First-principles data

PET-OMat-S (machine-learned potential) run on Fe₄Co₃Pd in P4/mmm, No. 123 finished: enthalpy of formation = 0.0 eV per atom
r2SCAN run on ThSb₂ in P4/nmm, No. 129 finished: enthalpy of formation = -0.9 eV per atom
r2SCAN run on Ga₃AlPAs₃ in Cm, No. 8 (remark: doubtful: it includes the strain energy of another functional's geometry) finished: enthalpy of formation = -0.5 eV per atom
MACE-MPA-0 (machine-learned potential) run on TlBiSSe in C2/m, No. 12 finished: enthalpy of formation = -0.5 eV per atom
PBE run on Zr₂Ge₂PCl in P4mm, No. 99 finished: enthalpy of formation = -0.9 eV per atom
LDA run on AlBNSb in P-6m2, No. 187 finished: enthalpy of formation = 0.2 eV per atom
PET-MAD-S 1.6 (machine-learned potential) run on CaZn₂Si₂ in Imm2, No. 44 finished: enthalpy of formation = -0.2 eV per atom
PET-OMAD-S (machine-learned potential) run on ordered Ti₀.₅Zr₀.₅C in P4/mmm, No. 123 finished: enthalpy of formation = -0.8 eV per atom
PBEsol run on HfTiNb₂O₈ in I-42m, No. 121 finished: enthalpy of formation = -2.9 eV per atom
PBEsol+SOC run on rock-salt LaN in Fm-3m (remark: doubtful: it includes the strain energy of another functional's geometry) finished: enthalpy of formation = -1.4 eV per atom; vs experimental value: formation enthalpy = -303.3 kJ/mol (298 K, Barin thermochemical tables)
r2SCAN run on Li₇Mn₄RhO₁₂ in C2, No. 5 finished: enthalpy of formation = -2.1 eV per atom
PBE run on HfGeTi₂O₈ in Pmm2, No. 25 (remark: doubtful: it includes the strain energy of another functional's geometry) finished: enthalpy of formation = -2.7 eV per atom
PBE+D3(BJ) run on WZrSe₄ in P-6m2, No. 187 finished: enthalpy of formation = -0.8 eV per atom
r2SCAN run on In₃P₂As in P3m1, No. 156 finished: enthalpy of formation = -0.4 eV per atom
r2SCAN run on Mg2GaIn3O8 in R-3m finished: enthalpy of formation = -2.2 eV per atom
LDA run on enargite (Cu₃AsS₄) finished: enthalpy of formation = -0.3 eV per atom; vs experimental value: formation enthalpy = -172.2 kJ/mol (powder, 298 K, EMF)
PBEsol+D3(BJ) run on Ga₂NP in R3m, No. 160 (remark: doubtful: it includes the strain energy of another functional's geometry) finished: enthalpy of formation = -0.2 eV per atom
PBEsol run on Ba₂TiSnO₆ in Fm-3m, No. 225 finished: enthalpy of formation = -2.8 eV per atom
WC run on Ru₂Pt in P6₃/mmc, No. 194 (remark: doubtful: it includes the strain energy of another functional's geometry) finished: enthalpy of formation = 0.0 eV per atom
LDA run on HfVO₄ in P-4m2, No. 115 finished: enthalpy of formation = -3.1 eV per atom
PET-MAD-S 1.6 (machine-learned potential) run on NbBGe2 in R3m finished: enthalpy of formation = 0.2 eV per atom
PBEsol run on ordered Sn₀.₅Si₀.₅O₂ in Cmmm, No. 65 finished: enthalpy of formation = -2.2 eV per atom
AM05 run on Ga₃AlPSb₃ in Cm, No. 8 finished: enthalpy of formation = -0.2 eV per atom
MACE-MPA-0 (machine-learned potential) run on Pb₄Sn₃Se₇ in R-3m, No. 166, 29% unlike-species pairs, R-3m ordering finished: enthalpy of formation = -0.5 eV per atom